1. D022 niobium trialuminide: revTPSS electronic density of states near the Fermi level (within about 0.4 eV) 0.151 states/eV per atom
2. rock-salt zirconium carbide, W substitutional on Zr, site fraction 1/16: r²SCAN ΔE_sub 1.9 eV
3. CsRb3 (space group Fm-3m), (110) facet, 4.0 Å thick film: r²SCAN (remark: doubtful: the k-mesh, or the interpolation on it, may be too coarse) electronic density of states near the Fermi level (within about 0.2 eV) 0.810 states/eV per atom
4. HfC (space group P63mc), Bi substituting for Hf (5-fold site), 1 in 16: HSEsol (remark: doubtful) total spin moment m_s of the cell 0.500 Bohr magnetons, maximum atom-resolved spin moment 0.026 Bohr magnetons
5. K3Ag6NbP2S12 (space group I222): MACE-MPA-0 (machine-learned potential) incompressibility 32 GPa
6. MgZnSe2 (space group R3m), (11-20) facet, 10.2 Å thick film: PBEsol computed band gap 2.1 eV
7. Na3LiTa2Nb2O12 (space group Cm): PBE mixing energy relative to Li2TaNbO6 and Na2TaNbO6 in the Amm2 structure 1.588 meV atom⁻¹
8. MgTiO3 (space group C2/m), (100) surface, 12.7 Å film: MACE-MPA-0 (machine-learned potential) specific surface energy 0.2 J/m2
9. chalcopyrite zinc germanium arsenide, (110) facet, 5.9 Å thick film: LDA work function Φ 5.2 eV
10. Ge3Si (space group C2/m), neutral Si antisite on the Ge site (site 2 of 2), Si-rich limit, 32-atom supercell under +0.8% (100) biaxial strain ({111} of the parent cubic lattice): LDA (remark: doubtful: it includes the strain energy of another functional's geometry) defect formation enthalpy ΔH_f 0.1 eV
11. NaAgSc2Te3Se (space group P4/mmm): PBEsol volume 24 Å3/atom
12. D019 Fe3Ga (space group P63/mmc): PBEsol electronic density of states near the Fermi level (within about 0.4 eV) 0.771 states/eV per atom, spin polarisation in the vicinity of the Fermi level -9.09 %, maximum atom-resolved spin moment 2.140 Bohr magnetons; vs experiment: Fe3Ga (Fm-3m): ordered moment = 2.5 μB (for Fe)